compound; space group; case; functional; remark; total (electronic + ionic) dielectric constant; experimental value
M'-lutetium tantalate; P2/c; -; PBEsol; -; 18.0; static permittivity 16.2 (M'-type fergusonite, P2/a, ceramic, 300 K, infrared reflectivity fit)
Cs2ZnTiTe4; I-42m; -; PBEsol; -; 10.2; -
orthorhombic calcium orthostannate; Pnma; -; r2SCAN; -; 8.6; -
tetragonal Ba2ScAuO4; P4/mmm; on the lattice of Ba2ScAgO4; r2SCAN; -; 19.6; -
trigonal Sr3SSe2; P-3m1; -; PBEsol; -; 11.5; -
orthorhombic Y2S2Se; Immm; -; PBEsol; -; 14.5; -
Ba2LaBiO6; R-3; -; PBEsol; -; 29.4; -
monoclinic Zn4S3Te; Cm; -; PBEsol; doubtful; 9.9; -
monoclinic Sr4Br3Cl5; Pm; -; r2SCAN; -; 5.9; -
tetragonal Li2AlBSe4; I-4; -; r2SCAN; -; 7.5; -
rhombohedral Zn2Mg2SeTe3; R3m; on the lattice of Cd2Mg2SeTe3; r2SCAN; -; 10.2; -
cubic barium gallate; Fd-3m; -; PBEsol; -; 15.4; -
tetragonal MgB2GeN4; I-42m; -2.4% uniaxial strain along [100]; r2SCAN; -; 11.1; -
orthorhombic BaAl2Te2Se2; Pnc2; -; PBEsol; -; 10.2; -
rhombohedral CdB2GeO6; R-3; -; PBEsol; -; 9.7; -
rhombohedral LiLaNCl; R3m; -; PBEsol; -; 14.0; -
rhombohedral Sb2ScAlO6; R3m; +1.5% shear strain between [1-100] and [0001]; r2SCAN; -; 13.0; -
Na2ZnSiS2Se2; Fmm2; +1.2% biaxial strain in the (010) plane; PBEsol; -; 7.8; -
tetragonal SrCu2SiS4; I-42m; -; PBEsol; -; 11.0; -
trigonal Cs6OTe2; P-3m1; -; PBEsol; -; 11.9; -
Ba3Mg3AsN2H3; R3; -; PBEsol; doubtful; 21.8; -
hexagonal potassium hydride; P6_3/mmc; -; PBEsol; -; 7.2; -
tetragonal Cs2AuI; P4/mmm; -; PBEsol; -; 8.4; -
Al2Te3; Cc; -; r2SCAN; -; 9.5; -